CoW7 in Im-3m | LAK | mean density of states in a window of roughly ±0.2 eV centred on E_F: 0.411 states/eV per atom | spin polarization P close to the Fermi level: 30.38 % | highest spin magnetic moment among all atomic sites: 2.021 μB
FeMnTiV in P4mm, at 5 gigapascals | WC (remark: doubtful: the average over energy may be far from the value at the Fermi level itself, and can even change the other way) | mean density of states in a window of roughly ±0.2 eV centred on E_F: 0.281 states/eV per atom
CrHfN3Nb in P3m1, uniaxial strain ∥ [0001]: +1% | AM05 | mean density of states in a window of roughly ±0.2 eV centred on E_F: 0.361 states/eV per atom | spin polarization P close to the Fermi level: -7.13 % | highest spin magnetic moment among all atomic sites: 2.221 μB
Pd5SiSn in R3m | DFT (PBE) | mean density of states in a window of roughly ±0.2 eV centred on E_F: 0.500 states/eV per atom
MnGe in P213 | rev-vdW-DF2 | mean density of states in a window of roughly ±0.2 eV centred on E_F: 0.629 states/eV per atom | spin polarization P close to the Fermi level: 3.63 % | highest spin magnetic moment among all atomic sites: 2.053 μB [experimental value: ordered moment = 1.81 μB (for Mn, in a model of a helix of constant moment, at 1.8 K, by neutron diffraction, on a powder)]
Sb2GaAs3 in P3m1, on the lattice of In2GaAs3 | DFT (LDA) | mean density of states in a window of roughly ±0.2 eV centred on E_F: 0.396 states/eV per atom
AlCo in Pm-3m, fixed CoSi cell | DFT (PBEsol) | mean density of states in a window of roughly ±0.2 eV centred on E_F: 0.404 states/eV per atom | average Fermi velocity: 3.430 10⁵ m/s | highest spin magnetic moment among all atomic sites: 0.000 μB
PdPt3 in Cmmm, uniaxial strain ∥ [100]: -0.5% | AM05 | mean density of states in a window of roughly ±0.2 eV centred on E_F: 1.826 states/eV per atom
CoNiPtRu in Pmmm | vdW-DF-cx | mean density of states in a window of roughly ±0.2 eV centred on E_F: 1.676 states/eV per atom | average Fermi velocity: 2.634 10⁵ m/s | spin polarization P close to the Fermi level: -11.72 % | highest spin magnetic moment among all atomic sites: 1.275 μB
Co2GeNi2Si3 in Pm | LAK | mean density of states in a window of roughly ±0.2 eV centred on E_F: 0.308 states/eV per atom
fcc Au | DFT (LDA) | mean density of states in a window of roughly ±0.2 eV centred on E_F: 0.286 states/eV per atom | average Fermi velocity: 13.31 10⁵ m/s
NW2 in P-31m, fixed Ta2N cell | PW91 (remark: doubtful) | mean density of states in a window of roughly ±0.2 eV centred on E_F: 0.565 states/eV per atom
Al4CuIr2Pt in Pm | DFT (PBE) | mean density of states in a window of roughly ±0.2 eV centred on E_F: 0.456 states/eV per atom
O5Rb2Sn2 in P4/mmm, uniaxial strain ∥ [100]: -1.2% | DFT (PBE) | mean density of states in a window of roughly ±0.2 eV centred on E_F: 0.099 states/eV per atom | E_strain: 0.379 meV/atom | uniaxial tensile stress (negative in compression): -0.606 GPa
Hg2TeS in R-3m | DFT (r2SCAN) (remark: doubtful) | mean density of states in a window of roughly ±0.2 eV centred on E_F: 0.474 states/eV per atom | average Fermi velocity: 5.730 10⁵ m/s
rock-salt AsIn in Fm-3m | SCAN | mean density of states in a window of roughly ±0.2 eV centred on E_F: 0.547 states/eV per atom | average Fermi velocity: 8.317 10⁵ m/s
MoFeGa2Ge2 in P-4m2, -1.6% uniaxial strain along [100] | DFT (LDA) | mean density of states in a window of roughly ±0.2 eV centred on E_F: 0.776 states/eV per atom | spin polarization P close to the Fermi level: -11.44 % | highest spin magnetic moment among all atomic sites: 1.469 μB | E_strain: 0.855 meV/atom | uniaxial tensile stress (negative in compression): -1.248 GPa
MnSi in P63/mmc | SCAN | mean density of states in a window of roughly ±0.2 eV centred on E_F: 0.347 states/eV per atom | average Fermi velocity: 5.899 10⁵ m/s | spin polarization P close to the Fermi level: 9.44 % | highest spin magnetic moment among all atomic sites: 3.192 μB [experimental value: MnSi (B20, P213): ordered moment = 0.4 μB (for Mn, approximate, low-temperature helical phase)]
ScY in P-6m2 | DFT (PBE) | mean density of states in a window of roughly ±0.2 eV centred on E_F: 1.956 states/eV per atom | average Fermi velocity: 2.362 10⁵ m/s
L12 FePd3 | DFT (PBE) | mean density of states in a window of roughly ±0.2 eV centred on E_F: 0.851 states/eV per atom | average Fermi velocity: 3.091 10⁵ m/s | spin polarization P close to the Fermi level: -46.51 % | highest spin magnetic moment among all atomic sites: 3.200 μB [experimental value: ordered moment = 2.7 μB (Cu3Au type, for Fe)]
SiTi in Cmmm, (100)-plane biaxial strain: +3%, cell clamped out of plane | DFT (PBE) | mean density of states in a window of roughly ±0.2 eV centred on E_F: 0.629 states/eV per atom | E_strain: 20.51 meV/atom | mean in-plane normal stress in the tension-positive convention: 7.717 GPa
Al2Ga in P-3m1, strained +1.5% in shear between [1-100] and [0001] | DFT (PBEsol) | mean density of states in a window of roughly ±0.2 eV centred on E_F: 0.384 states/eV per atom | E_strain: 0.211 meV/atom | shear stress: 0.202 GPa
CNNbZr in R3m, at 10 gigapascals | DFT (PBEsol) | mean density of states in a window of roughly ±0.2 eV centred on E_F: 0.322 states/eV per atom | average Fermi velocity: 6.811 10⁵ m/s
K2NiF4-type O4Sr2V | SCAN | mean density of states in a window of roughly ±0.2 eV centred on E_F: 0.300 states/eV per atom | spin polarization P close to the Fermi level: 97.44 % | highest spin magnetic moment among all atomic sites: 1.008 μB